Calculated properties

| formula | space group | case | experiment | theory | remark | result |
|---|---|---|---|---|---|---|
| perovskite CaTiO3 with 2 Ga substituting for Ti and 1 O vacancy per 8 formula units | - | min-energy config. found, stress = 0, SG Pm, axes apc ≤ bpc ≤ cpc | - | DFT-PBEsol | not checked against measurements | lattice constant a 3.795 Å; lattice constant b 3.804 Å; lattice constant c 3.810 Å; volume per formula unit 54.98 Å³; mean bond angle at the anions that join octahedra 153.4 degrees; largest deviation of a cell angle from 90° 1.0 degrees |
| layered hexagonal GaN, held flat, with Ge substituted on 6.25% of cation sites and 2.08% of cation sites left vacant for charge compensation | - | no applied stress, one SQS realization with cell contents Ga44Ge3N48 | - | DFT-r2SCAN | not checked against measurements | lattice constant a 3.293 Å; lattice constant c 4.762 Å |
| rock salt Al0.75Sc0.25N with Zn on 6.25% of the cation sites and compensating vacancies on 2.08% of the N sites | - | stress-free, one quasi-random Al33Sc12Zn3N47 cell | - | DFT (LDA) | not checked against measurements | lattice constant a 4.153 Å |
| Ce-doped polar orthorhombic Hf0.5Zr0.5O2 (Pca2₁) with Ce on 12.5% of cation sites | - | (001) epitaxial film, 0% biaxial strain, alloy modeled by one Hf14Zr14Ce4O64 SQS | - | DFT-r2SCAN | not checked against measurements | lattice constant a 5.305 Å; lattice constant b 5.105 Å; lattice constant c 5.138 Å |
| PdTl2 | I4/mcm | - | a = 6.712, c = 5.748 Å (diffraction) | DFT-r2SCAN | - | lattice constant a 6.794 Å; lattice constant c 5.860 Å |
| wurtzite AlN containing 33.3 at.% scandium relative to total cations | - | (0001) epitaxial film, +3% biaxial strain, alloy modeled by one Al32Sc16N48 SQS | - | r²SCAN+rVV10 | not checked against measurements | lattice constant a 3.359 Å; lattice constant c 4.772 Å |
| Sn-doped polar orthorhombic ZrO2 (Pca2₁) with Sn on 18.8% of cation sites | - | no applied stress, one SQS realization with cell contents Zr26Sn6O64 | - | DFT (LDA) | not checked against measurements | lattice constant a 5.228 Å; lattice constant b 5.008 Å; lattice constant c 5.038 Å |
| GaAs | F-43m | at a constant hydrostatic pressure of 8 GPa | GaAs (F-43m): a = 5.65 Å (unstrained) | RPBE | - | lattice constant a 5.594 Å |